Simulation summary

PdAl2 [Fm-3m, #225] was studied in DFT-LDA, where its density of electronic states g(E) within roughly 0.2 eV on either side of the Fermi level equals 0.388 states/eV per atom and its average electron speed at the Fermi level equals 10.53 10⁵ m/s.
The (010) surface of HfTiO4 [Pc] (4.7 Å film) was studied in vdW-DF-cx (remark: doubtful: it includes the strain energy of another functional's geometry), where its γ_surf equals 1.20 J m-2.
Within WC, the (0001) face of lonsdaleite Si (9.5 Å film, hydrogen-capped) is found to have a calculated band gap of 0.80 eV. In experiments on bulk Si (4-layer polytype, P63/mmc), the band gap is 1.2 eV (optical transmission).
KCu3S2 [C2/m, #12] was studied in GLLB-SC, where its calculated smallest direct gap equals 1.759 eV. In the lab, it shows a band gap of 1.46 eV (powder, UV-vis absorption).